1. triclinic In2Si2S3O3 (P1, triclinic), uniaxially strained by -2% along [001]: HSE06 (remark: without LO-TO splitting) highest zone-center phonon frequency 890 cm⁻¹
2. tetragonal La4Pb3GeO4 (I4mm, tetragonal), fixed La4SnPb3O4 cell: PBEsol (remark: without LO-TO splitting) highest zone-center phonon frequency 494 cm⁻¹
3. Cd2HgZnS4 (Cm): r2SCAN (remark: without LO-TO splitting) highest zone-center phonon frequency 313 cm⁻¹
4. Ir2RhPt (I-4m2): PBEsol (remark: without LO-TO splitting) highest zone-center phonon frequency 219 cm⁻¹
5. orthorhombic Ti3AlB4 (Pmmm, orthorhombic): PET-OMAD-S (machine-learned potential) (remark: without LO-TO splitting) highest zone-center phonon frequency 857 cm⁻¹
6. Ga2AlAs3 (I-4m2), +1% biaxial strain in the (001) plane: PBEsol (remark: without LO-TO splitting) highest zone-center phonon frequency 367 cm⁻¹
7. rhombohedral LaNi2Ga (R-3m, rhombohedral): PET-OMat-S (machine-learned potential) (remark: without LO-TO splitting) highest zone-center phonon frequency 239 cm⁻¹
8. monoclinic Zr2CoNi (P2_1/m, monoclinic), pressurized to 12 GPa: r2SCAN (remark: without LO-TO splitting) highest zone-center phonon frequency 255 cm⁻¹
9. tetragonal Hf4TaW3Si4 (I-42m, tetragonal), -2.25% (001) biaxial strain: r2SCAN (remark: without LO-TO splitting) highest zone-center phonon frequency 392 cm⁻¹
10. cubic TiRuAl2 (F-43m, cubic): PET-OMAD-S (machine-learned potential) (remark: without LO-TO splitting) highest zone-center phonon frequency 356 cm⁻¹
11. tetragonal MnBeZn2O4 (I-42m, tetragonal), fixed MgBeZn2O4 cell: PBEsol (remark: without LO-TO splitting) highest zone-center phonon frequency 680 cm⁻¹
12. tetragonal Hf3Ni2Cu (P4/mmm, tetragonal): HSE06 (remark: without LO-TO splitting) highest zone-center phonon frequency 158 cm⁻¹
13. tetragonal LuMgNO (P4/mmm, tetragonal), +1% (110) biaxial strain: r2SCAN (remark: without LO-TO splitting) highest zone-center phonon frequency 518 cm⁻¹
14. GeSi3 (P2/m), -1.5% biaxial strain in the (010) plane: PBEsol (remark: without LO-TO splitting) highest zone-center phonon frequency 507 cm⁻¹ [experimental value: Si0.75Ge0.25 (diamond-type random alloy, Fd-3m): highest zone-centre phonon = 502 cm⁻¹ (film, 300 K, Raman scattering)]
15. hexagonal SrO (strontium oxide) (P6_3/mmc, hexagonal): PBEsol (remark: without LO-TO splitting) highest zone-center phonon frequency 470 cm⁻¹ [experimental value: SrO (Fm-3m): highest zone-centre phonon = 227 cm⁻¹ (infrared dielectric response)]
16. tetragonal Ni2AuIn (P4/mmm, tetragonal), fixed Pd2AuIn cell: rev-vdW-DF2 (remark: without LO-TO splitting) highest zone-center phonon frequency 146 cm⁻¹